Q: What does GW (G₀W₀@PBE) give for WTeO$_{6}$ (space group R$\bar{3}$)?
A: The computed smallest direct gap is 3.396 eV.

Task: estimate the GW (G₀W₀@PBE) result for TiSi$_{2}$O$_{6}$ (space group C2).
Answer: computed smallest direct gap 7.359 eV

Task: estimate the PBE result for SnSi6C7 (space group R3m) (-2% biaxial strain in the (11-20) plane).
Answer: computed smallest direct gap 2.280 eV

In the lab, unstrained SnSe2 (CdI2 type, P-3m1) shows a smallest direct gap of 1.62 eV (single crystal, 300 K, forbidden direct transitions, optical absorption edge).
Task: estimate the PBE result for 1T-stannic selenide (space group P$\bar{3}$m1) (+1.5% uniaxial deformation along [1$\bar{1}$00]).
Answer: computed smallest direct gap 0.666 eV

When Al2GaN3 (alloy, P63mc) is measured, the band gap is 4.87 eV (film, optical transmittance and reflectance).
Task: estimate the PBE0@PBE result for Al$_{2}$GaN$_{3}$ (space group P3m1) (+1% biaxial strain in (0001), no Poisson relaxation).
Answer: computed smallest direct gap 4.847 eV

Task: estimate the rev-vdW-DF2 result for Ge4SSe3 (space group Pm) (+1% uniaxial strain along [100]).
Answer: computed smallest direct gap 1.003 eV

Q: What does vdW-DF2 give for NaAgLi2H8N4 (space group C2)?
A: The computed smallest direct gap is 2.839 eV.

As measured, GaTe0.5Se0.5 (alloy, monoclinic, C2/m) has a band gap of 1.8 eV (nanostructure, photoluminescence).
Task: estimate the HSE06@PBE result for Ga$_{2}$TeSe (space group P3m1) (+1.6% biaxial strain in (0001), no Poisson relaxation).
Answer: computed smallest direct gap 0.686 eV